crystal & space group & case & functional & remark & result & measured \\
\hline
YCuNiB2C & I-4m2 & - & LAK & - & formation energy -0.4 eV per atom & - \\
Cs2ZnF4 & I4/mmm & - & B3PW91 & - & calculated band gap 7.1 eV & - \\
2H-WSe$_2$ & P6$_3$/mmc & at 0.5 GPa & HSE06+D3(BJ) & - & calculated band gap 1.4 eV & WSe2 (2H, P63/mmc) at ambient pressure: band gap = 1.2 eV \\
chalcopyrite MgSiAs$_2$ & - & +1.6% biaxial strain in the (100) plane & DFT-r2SCAN & without LO-TO splitting & highest phonon wavenumber at q = 0 (without LO–TO splitting) 386 1/cm & - \\
Cd4Zn3S6Se & R3m & +1% biaxial strain in the (0001) plane & DFT-r2SCAN & - & wavenumber of the lowest-lying optical phonon at the Brillouin zone centre (negative if imaginary) 24.56 1/cm & - \\
trigonal In$_2$Ga$_2$STe$_3$ & P3m1 & -1.5% biaxial strain in the (0001) plane & HSE06+D3(BJ) & - & calculated lowest direct band-gap energy E$_{dir}$ 1.190 eV; elastic strain energy 4.127 meV/atom; mean in-plane stress (negative in compression) -1.499 GPa & - \\
Ir3Cu & R-3m & - & DFT-PBEsol & - & near-Fermi-level density of states (DOS, window half-width ≈ 0.2 eV) 0.795 states/eV per atom; mean Fermi speed 5.568 10⁵ m/s & - \\
Ca₂OBrI & C2/m & - & r2SCAN+D4 & - & wavenumber of the lowest-lying optical phonon at the Brillouin zone centre (negative if imaginary) 45.05 1/cm; average electronic part of the relative permittivity 3.327; polarization-averaged long-wavelength refractive index 1.824 & - \\